A nitrogen atom occupying an oxygen lattice site (2-fold site) in InCu<sub>2</sub>LaO<sub>4</sub> (C2/m, monoclinic) (doped with 25% nitrogen, biaxially strained by +2% in the ordered crystal's own (001) plane) was studied in PBE+U, where its total magnetic moment per cell equals 1 Bohr magnetons and its highest spin moment of any atom equals 0.377 Bohr magnetons. Within GGA-PBEsol, silver indium tungstate (AgInW<sub>2</sub>O<sub>8</sub>) (P2/c, monoclinic) is found to have an enthalpy of formation of -1.84 eV atom⁻¹. An arsenic atom occupying a phosphorus lattice site (next to 4 Ga) in ordered Al<sub>0.5</sub>Ga<sub>1.5</sub>NP (Pm, monoclinic) (1 of 8 replaced) was studied in GGA-PBEsol, where its unit-cell edge length a equals 5.659 Å, its b-axis lattice constant equals 3.463 Å, its c equals 6.183 Å, its average distance from the impurity site to the 4 nearest atoms equals 2.364 Å and its relative change in volume per atom equals 0.792 %. A (11-20)-oriented slab of strontium nitride fluoride (Sr<sub>2</sub>NF) (≈8-Å-thick layer, film plane {110} in the underlying cubic frame, outermost F exchanged for Br) was studied in GGA-PBE, where its average distance from each atom to its closest neighbor equals 2.500 Å, its thickness d from the bottommost to the topmost atom equals 7.282 Å and its distance from a substituted site to the nearest host atom in the film equals 3.210 Å. Within PET-MAD-S 1.6 (machine-learned potential), In2Ga4AlAuSb8 (Cm) is found to have a bulk modulus B<sub>0</sub> of 50 GPa. Within GGA-PBEsol, a zirconium atom occupying a hafnium lattice site in a sheet of ordered Hf<sub>0.5</sub>Ti<sub>0.5</sub>Se<sub>2</sub> (1 of 6 replaced) is found to have a workfunction of 5.29 eV. A sheet of Hf3ZrSe8 (P2/m) (1 layer) was studied in optB88-vdW, where its IP equals 5.77 eV. In the lab, ZnS (P63mc) shows a = 3.819, c = 6.247 Å (wurtzite). wurtzite ZnS (P63mc) was studied in r²SCAN, where its unit-cell edge length a equals 3.805 Å and its c equals 6.242 Å. Within PBE+U, Cu2In2STe3 (C2) is found to have a hole conductivity effective mass (directional harmonic mean) of 0.196 m_e. Within HSE06@PBE, a 2D form of PbBrI (R3m, rhombohedral) (1L) (remark: doubtful) is found to have an electron affinity of 3.82 eV. Within r²SCAN, AlB<sub>2</sub>N<sub>3</sub> (010) (Cc, monoclinic) (8.0 Å thin film) is found to have a surface energy per unit area of 2.42 J/m2. Experiment gives bulk MgSb2O6 (P42/mnm) an optical gap of 4.05 eV (the middle of three measurements from 3.86 to 4.3 eV, at an unstated temperature). Within GGA-PBE, the (100) surface of MgSb2O6 (P42/mnm) (4.7 Å film) is found to have a calculated minimum direct energy gap of 1.904 eV. The neutral lutetium vacancy in LuCsS<sub>2</sub> (P6<sub>3</sub>/mmc, hexagonal) (periodic cell with 32 atoms) was studied in HSE06 (remark: doubtful), where its calculated max. energy gap near E<sub>F</sub> equals 2.625 eV, its total magnetic moment per cell equals 0.488 Bohr magnetons and its highest spin moment of any atom equals 0.058 Bohr magnetons. A cadmium atom occupying a gallium lattice site in ordered ScIn<sub>0.5</sub>Ga<sub>0.5</sub>O<sub>3</sub> (R3, rhombohedral) (1 of 4 replaced) was studied in LDA (remark: doubtful: it includes the strain energy of another functional's geometry), where its substitutional energy equals 4.17 eV. A 2D form of HfSnO<sub>3</sub> (R-3, rhombohedral) (1L) was studied in LDA (remark: doubtful: it includes the strain energy of another functional's geometry), where its enthalpy of formation equals -2.82 eV atom⁻¹. ordered BiOI<sub>0.5</sub>Br<sub>0.5</sub> (Pmn2<sub>1</sub>, orthorhombic) was studied in LDA (remark: doubtful: it includes the strain energy of another functional's geometry), where its energy relative to the composition-weighted average of BiOBr and BiOI in their Pnma forms equals 12.40 meV/atom.